First-principles data

MoSbBi (No. 139)
functional: rVV10
DOS within ~0.2 eV of E<sub>F</sub>: 0.571 states/eV per atom

Ti<sub>4</sub>Al (No. 87), with the lattice vectors of Zr<sub>4</sub>Al
functional: HSE06 hybrid DFT
DOS within ~0.2 eV of E<sub>F</sub>: 0.616 states/eV per atom
spin polarization ratio near the Fermi energy: -11.10 %
maximum site-projected spin moment: 0.584 Bohr magnetons

WAu<sub>5</sub> (No. 155)
functional: DFT (PBEsol)
remark: doubtful: the cells may be in different spin or electronic states, so their differences needn't come from the stated change
DOS within ~0.2 eV of E<sub>F</sub>: 0.909 states/eV per atom
direction-averaged Drude plasma frequency: 2.940 eV
in-plane Drude plasma frequency: 2.606 eV
intraband plasma frequency ω<sub>p</sub> (E ∥ c): 3.514 eV
direction-averaged ρλ: 14.81 10⁻¹⁶ Ω m²
basal-plane ρλ: 19.03 10⁻¹⁶ Ω m²

LaCuPb (No. 186), with the lattice vectors of LaAgPb
functional: optPBE-vdW
DOS within ~0.2 eV of E<sub>F</sub>: 0.200 states/eV per atom

MoPd<sub>4</sub> (No. 166), (0001) plane strained biaxially by -0.75%
functional: DFT (PBEsol)
DOS within ~0.2 eV of E<sub>F</sub>: 1.270 states/eV per atom
strain-induced change in total energy: 2.311 meV/atom
average of the two in-plane principal stresses (tension taken as positive): -3.501 GPa

Ag2ZnVTe4 (I-4)
functional: AM05
DOS within ~0.2 eV of E<sub>F</sub>: 0.373 states/eV per atom
spin polarization ratio near the Fermi energy: 99.89 %
maximum site-projected spin moment: 1.291 Bohr magnetons

Ta<sub>2</sub>ZrTiN<sub>4</sub> (No. 156)
functional: HSE06 hybrid DFT
DOS within ~0.2 eV of E<sub>F</sub>: 0.255 states/eV per atom

L12 Ni<sub>3</sub>Si, uniaxial strain ∥ [110]: +2%
functional: rev-vdW-DF2
DOS within ~0.2 eV of E<sub>F</sub>: 0.568 states/eV per atom
mean magnitude of the group velocity on the Fermi surface: 1.486 10⁵ m/s
strain-induced change in total energy: 3.473 meV/atom
σ (uniaxial, tension positive): 5.115 GPa

In (I4/mmm), +1.6% uniaxial strain along [110]
functional: optB86b-vdW
DOS within ~0.2 eV of E<sub>F</sub>: 0.434 states/eV per atom
mean magnitude of the group velocity on the Fermi surface: 15.24 10⁵ m/s
direction-averaged Drude plasma frequency: 10.15 eV
direction-averaged ρλ: 7.633 10⁻¹⁶ Ω m²
expt.: unstrained In (I4/mmm): plasma energy = 10.9 eV (unrestricted Drude plus two-Lorentz fit)

TaCo2In (Fm-3m)
functional: HSE12s
DOS within ~0.2 eV of E<sub>F</sub>: 0.366 states/eV per atom
spin polarization ratio near the Fermi energy: -28.46 %
maximum site-projected spin moment: 1.881 Bohr magnetons

CaMgZn<sub>2</sub>Al<sub>2</sub> (No. 164), with the lattice vectors of BaMgZn<sub>2</sub>Al<sub>2</sub>
functional: GAM
DOS within ~0.2 eV of E<sub>F</sub>: 0.355 states/eV per atom

HfPd<sub>2</sub>Cu (No. 123)
functional: HSE06 hybrid DFT
DOS within ~0.2 eV of E<sub>F</sub>: 0.537 states/eV per atom
mean magnitude of the group velocity on the Fermi surface: 4.417 10⁵ m/s

ZnAsTe (Pmn21), on the lattice of CoAsTe
functional: DFT (PBEsol)
DOS within ~0.2 eV of E<sub>F</sub>: 0.384 states/eV per atom
direction-averaged Drude plasma frequency: 5.835 eV
direction-averaged ρλ: 12.24 10⁻¹⁶ Ω m²

Ca<sub>2</sub>HfZrSb<sub>4</sub> (No. 10)
functional: HSEsol
DOS within ~0.2 eV of E<sub>F</sub>: 0.154 states/eV per atom

Pb4SiGe3 (Pmm2)
functional: rSCAN
DOS within ~0.2 eV of E<sub>F</sub>: 0.446 states/eV per atom

SrInN (No. 129)
functional: DFT-LDA
DOS within ~0.2 eV of E<sub>F</sub>: 0.171 states/eV per atom
Hill-averaged shear modulus G<sub>H</sub>: 47.87 GPa
Hill-averaged Young's modulus: 118.0 GPa
C11: 122.6 GPa
C12: 46.58 GPa
C13: 38.66 GPa

PdAg<sub>3</sub> (No. 139)
functional: HISS
DOS within ~0.2 eV of E<sub>F</sub>: 0.210 states/eV per atom

CaCuRuGe<sub>2</sub> (No. 119)
functional: SCAN
DOS within ~0.2 eV of E<sub>F</sub>: 0.549 states/eV per atom

CuZnIn<sub>2</sub> (No. 194), with the lattice vectors of IrZnIn<sub>2</sub>
functional: DFT (PBEsol)
remark: doubtful
DOS within ~0.2 eV of E<sub>F</sub>: 0.292 states/eV per atom

Zr<sub>2</sub>VB<sub>4</sub> (No. 71), (001) plane strained biaxially by +2.4%
functional: r²SCAN+rVV10
DOS within ~0.2 eV of E<sub>F</sub>: 0.478 states/eV per atom
strain-induced change in total energy: 15.22 meV/atom
average of the two in-plane principal stresses (tension taken as positive): 9.101 GPa

Hf<sub>2</sub>TiSSe<sub>5</sub> (No. 8), under 6 GPa
functional: SCAN+rVV10
DOS within ~0.2 eV of E<sub>F</sub>: 0.109 states/eV per atom

LaCu<sub>2</sub>Zn<sub>2</sub> (No. 139), (110) plane strained biaxially by +2%
functional: DFT (PBEsol)
DOS within ~0.2 eV of E<sub>F</sub>: 0.626 states/eV per atom
strain-induced change in total energy: 1.985 meV/atom
average of the two in-plane principal stresses (tension taken as positive): 0.914 GPa

LaAgAl<sub>6</sub> (No. 123)
functional: r²SCAN-L
DOS within ~0.2 eV of E<sub>F</sub>: 0.259 states/eV per atom

TaAlB (No. 63), with the lattice vectors of MoAlB
functional: DFT-LDA
DOS within ~0.2 eV of E<sub>F</sub>: 0.345 states/eV per atom

TaW<sub>3</sub>Ag<sub>2</sub> (No. 65)
functional: DFT-LDA
DOS within ~0.2 eV of E<sub>F</sub>: 0.641 states/eV per atom

V<sub>2</sub>MoAu (No. 129)
functional: HSE06 hybrid DFT
DOS within ~0.2 eV of E<sub>F</sub>: 0.560 states/eV per atom

TiPdNiAl (No. 216)
functional: M06-SX
DOS within ~0.2 eV of E<sub>F</sub>: 0.471 states/eV per atom

TaW<sub>2</sub>Ti (No. 6)
functional: r2SCAN meta-GGA
DOS within ~0.2 eV of E<sub>F</sub>: 0.969 states/eV per atom
mean magnitude of the group velocity on the Fermi surface: 4.193 10⁵ m/s
direction-averaged Drude plasma frequency: 6.125 eV
direction-averaged ρλ: 7.208 10⁻¹⁶ Ω m²

Ag<sub>2</sub>CuIn (No. 44)
functional: HSE06 hybrid DFT
DOS within ~0.2 eV of E<sub>F</sub>: 0.253 states/eV per atom
mean magnitude of the group velocity on the Fermi surface: 14.08 10⁵ m/s

Heusler FeCo<sub>2</sub>Ge (No. 225), uniaxial strain ∥ [111]: +1.6%
functional: DFT (PBEsol)
DOS within ~0.2 eV of E<sub>F</sub>: 1.161 states/eV per atom
mean magnitude of the group velocity on the Fermi surface: 2.107 10⁵ m/s
spin polarization ratio near the Fermi energy: -67.38 %
maximum site-projected spin moment: 2.807 Bohr magnetons
strain-induced change in total energy: 2.565 meV/atom
σ (uniaxial, tension positive): 4.599 GPa

Zr<sub>2</sub>PdAl<sub>2</sub> (No. 127)
functional: DFT (PBEsol)
DOS within ~0.2 eV of E<sub>F</sub>: 0.462 states/eV per atom

CV<sub>2</sub> (No. 164), +2.4% axial strain along [11-20] at fixed cross-section
functional: rVV10
DOS within ~0.2 eV of E<sub>F</sub>: 0.546 states/eV per atom
mean magnitude of the group velocity on the Fermi surface: 2.064 10⁵ m/s
strain-induced change in total energy: 7.848 meV/atom
σ (uniaxial, tension positive): 9.562 GPa